{"formula": "indium aluminum arsenide (In₂Al₅As₇)", "sg": "R3m", "case": "Pb_In (site 1 of 2), 1 out of 6", "xc": "r2SCAN", "lattice constant a [Å]": 4.102, "unit-cell parameter c [Å]": 71.02, "mean distance between the dopant and its 4 nearest neighbours [Å]": 2.747, "relative change in mean atomic volume [%]": 1.017}
{"formula": "lithium iron tungsten oxide (LiFeW₂O₈)", "sg": "C2/c", "observed": "ordered moment 4.2 μB (monoclinic wolframite-type double tungstate, for Fe, 5 K, neutron powder diffraction)", "xc": "r2SCAN", "remark": "not the ground state", "largest on-site spin moment [μB]": 4.032}